Computed values

Compound; Space group; Method; Remark; Result; measured
Be1 Te2 Zn1; P4̄m2; DFT-r2SCAN; -; "lattice thermal conductivity along the a axis at 300 K from the Boltzmann transport equation with r2SCAN 21.24 W m⁻¹ K⁻¹; phonon thermal conductivity along b at 300 K from r²SCAN Boltzmann transport calculations 21.24 W m⁻¹ K⁻¹; c-axis phonon thermal conductivity κ_ph at T = 300 K (Boltzmann transport equation, r²SCAN meta-GGA) 17.65 W m⁻¹ K⁻¹; r2SCAN BTE mean free path Λ_50 at 50% thermal conductivity accumulation at 300 K 109.3 nm; isotopically pure average lattice thermal conductivity at 300 K (r2SCAN, BTE) 21.99 W m⁻¹ K⁻¹; r2SCAN BTE 4ph share of heat-carrying phonon scattering at T = 300 K 11.1 %"; -
Al1 Ca2 Cr1 O5; Ima2; DFT-r2SCAN; without scattering by spins; "lattice thermal conductivity along the a axis at 300 K from the Boltzmann transport equation with r2SCAN 4.57 W m⁻¹ K⁻¹; phonon thermal conductivity along b at 300 K from r²SCAN Boltzmann transport calculations 5.42 W m⁻¹ K⁻¹; c-axis phonon thermal conductivity κ_ph at T = 300 K (Boltzmann transport equation, r²SCAN meta-GGA) 5.45 W m⁻¹ K⁻¹; isotopically pure average lattice thermal conductivity at 300 K (r2SCAN, BTE) 5.17 W m⁻¹ K⁻¹; lattice thermal conductivity along the most conductive direction at 300 K (r2SCAN) 5.45 W m⁻¹ K⁻¹"; -
defect chalcopyrite CdAl₂Se₄; I4̄; r²SCAN+rVV10; -; "lattice thermal conductivity along the a axis at 300 K from the Boltzmann transport equation with r2SCAN 4.80 W m⁻¹ K⁻¹; phonon thermal conductivity along b at 300 K from r²SCAN Boltzmann transport calculations 4.80 W m⁻¹ K⁻¹; c-axis phonon thermal conductivity κ_ph at T = 300 K (Boltzmann transport equation, r²SCAN meta-GGA) 4.92 W m⁻¹ K⁻¹; r2SCAN BTE mean free path Λ_50 at 50% thermal conductivity accumulation at 300 K 95.3 nm; isotopically pure average lattice thermal conductivity at 300 K (r2SCAN, BTE) 4.93 W m⁻¹ K⁻¹; r2SCAN BTE 4ph share of heat-carrying phonon scattering at T = 300 K 9.5 %"; -
wurtz-stannite Cu₂CdSnS₄; -; r²SCAN+rVV10; -; "lattice thermal conductivity along the a axis at 300 K from the Boltzmann transport equation with r2SCAN 6.19 W m⁻¹ K⁻¹; phonon thermal conductivity along b at 300 K from r²SCAN Boltzmann transport calculations 4.75 W m⁻¹ K⁻¹; c-axis phonon thermal conductivity κ_ph at T = 300 K (Boltzmann transport equation, r²SCAN meta-GGA) 5.72 W m⁻¹ K⁻¹; r2SCAN BTE mean free path Λ_50 at 50% thermal conductivity accumulation at 300 K 119.0 nm; isotopically pure average lattice thermal conductivity at 300 K (r2SCAN, BTE) 5.64 W m⁻¹ K⁻¹; r2SCAN BTE 4ph share of heat-carrying phonon scattering at T = 300 K 23.2 %"; -
As4 Ge1 In2 Zn1; I4̄2m; r²SCAN+rVV10; -; "lattice thermal conductivity along the a axis at 300 K from the Boltzmann transport equation with r2SCAN 13.49 W m⁻¹ K⁻¹; phonon thermal conductivity along b at 300 K from r²SCAN Boltzmann transport calculations 13.49 W m⁻¹ K⁻¹; c-axis phonon thermal conductivity κ_ph at T = 300 K (Boltzmann transport equation, r²SCAN meta-GGA) 13.09 W m⁻¹ K⁻¹; r2SCAN BTE mean free path Λ_50 at 50% thermal conductivity accumulation at 300 K 212.4 nm; isotopically pure average lattice thermal conductivity at 300 K (r2SCAN, BTE) 13.47 W m⁻¹ K⁻¹; r2SCAN BTE 4ph share of heat-carrying phonon scattering at T = 300 K 11.0 %"; -
beta-FeSi₂; -; DFT-r2SCAN; -; "lattice thermal conductivity along the a axis at 300 K from the Boltzmann transport equation with r2SCAN 26.58 W m⁻¹ K⁻¹; phonon thermal conductivity along b at 300 K from r²SCAN Boltzmann transport calculations 26.93 W m⁻¹ K⁻¹; c-axis phonon thermal conductivity κ_ph at T = 300 K (Boltzmann transport equation, r²SCAN meta-GGA) 27.23 W m⁻¹ K⁻¹; r2SCAN BTE mean free path Λ_50 at 50% thermal conductivity accumulation at 300 K 53.9 nm; isotopically pure average lattice thermal conductivity at 300 K (r2SCAN, BTE) 27.83 W m⁻¹ K⁻¹; r2SCAN BTE 4ph share of heat-carrying phonon scattering at T = 300 K 3.0 %"; thermal conductivity = 12 W/(m K) (ceramic, 293 K), thermal conductivity = 11.5 W/(m K) (293 K)
Cd1 Mg14 O16 Zn1; P4/mmm; DFT-r2SCAN; -; "lattice thermal conductivity along the a axis at 300 K from the Boltzmann transport equation with r2SCAN 15.61 W m⁻¹ K⁻¹; phonon thermal conductivity along b at 300 K from r²SCAN Boltzmann transport calculations 15.61 W m⁻¹ K⁻¹; c-axis phonon thermal conductivity κ_ph at T = 300 K (Boltzmann transport equation, r²SCAN meta-GGA) 16.05 W m⁻¹ K⁻¹; r2SCAN BTE mean free path Λ_50 at 50% thermal conductivity accumulation at 300 K 163.2 nm; isotopically pure average lattice thermal conductivity at 300 K (r2SCAN, BTE) 16.25 W m⁻¹ K⁻¹; r2SCAN BTE 4ph share of heat-carrying phonon scattering at T = 300 K 4.3 %"; -
SrY2O4; Pnma; DFT-r2SCAN; -; "lattice thermal conductivity along the a axis at 300 K from the Boltzmann transport equation with r2SCAN 3.09 W m⁻¹ K⁻¹; phonon thermal conductivity along b at 300 K from r²SCAN Boltzmann transport calculations 7.18 W m⁻¹ K⁻¹; c-axis phonon thermal conductivity κ_ph at T = 300 K (Boltzmann transport equation, r²SCAN meta-GGA) 2.91 W m⁻¹ K⁻¹; r2SCAN BTE mean free path Λ_50 at 50% thermal conductivity accumulation at 300 K 18.9 nm; isotopically pure average lattice thermal conductivity at 300 K (r2SCAN, BTE) 4.40 W m⁻¹ K⁻¹; r2SCAN BTE 4ph share of heat-carrying phonon scattering at T = 300 K 10.9 %"; thermal conductivity = 7.6 W/(m K) (polycrystal, 99% dense, 300 K, laser flash with DSC heat capacity), thermal conductivity = 7.6 W/(m K) (polycrystal, 300 K, 98.8% dense, laser flash)
Ge1 O8 Ti3; C222; DFT-r2SCAN; -; "lattice thermal conductivity along the a axis at 300 K from the Boltzmann transport equation with r2SCAN 12.90 W m⁻¹ K⁻¹; phonon thermal conductivity along b at 300 K from r²SCAN Boltzmann transport calculations 8.84 W m⁻¹ K⁻¹; c-axis phonon thermal conductivity κ_ph at T = 300 K (Boltzmann transport equation, r²SCAN meta-GGA) 12.79 W m⁻¹ K⁻¹; r2SCAN BTE mean free path Λ_50 at 50% thermal conductivity accumulation at 300 K 41.1 nm; isotopically pure average lattice thermal conductivity at 300 K (r2SCAN, BTE) 11.58 W m⁻¹ K⁻¹; r2SCAN BTE 4ph share of heat-carrying phonon scattering at T = 300 K 6.1 %"; -
Cr1 O6 Sc3; R3̄; DFT-r2SCAN; without scattering by spins; "lattice thermal conductivity along the a axis at 300 K from the Boltzmann transport equation with r2SCAN 19.53 W m⁻¹ K⁻¹; phonon thermal conductivity along b at 300 K from r²SCAN Boltzmann transport calculations 19.53 W m⁻¹ K⁻¹; c-axis phonon thermal conductivity κ_ph at T = 300 K (Boltzmann transport equation, r²SCAN meta-GGA) 17.35 W m⁻¹ K⁻¹; isotopically pure average lattice thermal conductivity at 300 K (r2SCAN, BTE) 18.83 W m⁻¹ K⁻¹; largest eigenvalue of κ_lat (r2SCAN, phonon BTE, T = 300 K) 19.53 W m⁻¹ K⁻¹"; -
orthorhombic MgSiO₃ perovskite; -; DFT-r2SCAN; -; "lattice thermal conductivity along the a axis at 300 K from the Boltzmann transport equation with r2SCAN 15.13 W m⁻¹ K⁻¹; phonon thermal conductivity along b at 300 K from r²SCAN Boltzmann transport calculations 16.07 W m⁻¹ K⁻¹; c-axis phonon thermal conductivity κ_ph at T = 300 K (Boltzmann transport equation, r²SCAN meta-GGA) 16.50 W m⁻¹ K⁻¹; r2SCAN BTE mean free path Λ_50 at 50% thermal conductivity accumulation at 300 K 48.9 nm; isotopically pure average lattice thermal conductivity at 300 K (r2SCAN, BTE) 16.19 W m⁻¹ K⁻¹; r2SCAN BTE 4ph share of heat-carrying phonon scattering at T = 300 K 6.3 %"; thermal conductivity = 5.1 W/(m K) (perovskite, 300 K, dense body), thermal conductivity = 5.1 W/(m K) (perovskite, polycrystal, 298 K, thermal diffusivity)
Al2 Ca2 Mg1 O12 Si3; P1̄; DFT-r2SCAN; -; "lattice thermal conductivity along the a axis at 300 K from the Boltzmann transport equation with r2SCAN 5.98 W m⁻¹ K⁻¹; phonon thermal conductivity along b at 300 K from r²SCAN Boltzmann transport calculations 6.98 W m⁻¹ K⁻¹; c-axis phonon thermal conductivity κ_ph at T = 300 K (Boltzmann transport equation, r²SCAN meta-GGA) 6.68 W m⁻¹ K⁻¹; r2SCAN BTE mean free path Λ_50 at 50% thermal conductivity accumulation at 300 K 37.5 nm; isotopically pure average lattice thermal conductivity at 300 K (r2SCAN, BTE) 6.67 W m⁻¹ K⁻¹; r2SCAN BTE 4ph share of heat-carrying phonon scattering at T = 300 K 5.1 %"; -